Calculated properties

Crystal; Symmetry; Case; Theory; Remark; Result; expt.
rock-salt LaN; Fm-3m; at 3 GPa; revPBE0; -; calculated bandgap 1.41 eV; -
SnS; No. 187; -; PET-OMat-S (machine-learned potential); -; "Hill shear modulus 9.83 GPa; E_Hill 27.60 GPa; elastic stiffness coefficient c11 46.92 GPa; elastic stiffness coefficient c12 42.19 GPa; elastic stiffness coefficient c13 38.88 GPa; elastic stiffness coefficient c33 131.9 GPa"; SnS (Pnma): shear modulus = 14.5 GPa (ultrasonic pulse echo), Young's modulus = 39.6 GPa (ultrasonic pulse echo)
NiAgCu6; No. 10; at 2.5 GPa; PBEsol; -; cell volume per atom 11.7 Å^3/atom; -
KAsSe3; Immm; -; r²SCAN; -; "density ρ 3.686 g/cc; mean nearest-neighbour (NN) spacing 2.553 Å; cell length a 7.378 Å; b 8.640 Å; unit-cell edge length c 9.919 Å; Se-site bond distance averaged over the first neighbor shell 2.337 Å"; -
AgSn2Sb; P4/mmm; -; PBEsol; -; "cell length a 4.138 Å; unit-cell edge length c 5.953 Å; density ρ 7.608 g/cc; mean nearest-neighbour (NN) spacing 2.926 Å"; -
AgAlSiTe4; No. 82; +0.8% uniaxial strain along [001]; LAK; doubtful; m_h* (harmonic average over directions) 1.028 mₑ; -
Cu3Au-type Mn3Ge; -; +1.6% biaxial strain in the (111) plane; PBEsol; -; "density of electronic states g(E) within roughly 0.2 eV on either side of the Fermi level 1.177 states/eV per atom; avg. Fermi velocity v_F 1.817 10⁵ m/s; DOS spin polarization near E_F 57.44 %; largest atomic spin magnetic moment 1.704 μB; strain energy per atom 7.551 meV per atom; average in-plane stress (tensile positive) 6.443 GPa"; unstrained Mn3Ge (Pm-3m): ordered moment = 0.87 μB (powder, for Mn, saturation magnetisation per Mn)
ordered GaAs0.4Sb0.6; No. 119; +2.4% uniaxial strain along [110]; PBEsol; -; "strain energy per atom 2.943 meV per atom; longitudinal stress in uniaxial tension (+) or compression (−) 1.605 GPa"; -
Nb2TaMo; Fm-3m; -; LDA+SOC; -; "density of electronic states g(E) within roughly 0.2 eV on either side of the Fermi level 1.063 states/eV per atom; avg. Fermi velocity v_F 5.894 10⁵ m/s"; -
Ti3VC3; No. 63; -; HSE06; -; E_f -0.87 eV/atom; -
In2GaAlP4; R3m; -0.8% biaxial strain in the (0001) plane; PBEsol; -; m_e* 0.11 mₑ; -
Ti5WMn4; No. 123; -; MACE-MPA-0 (machine-learned potential); -; softest optical mode frequency at q = 0 (negative if unstable) 48.01 cm⁻¹; -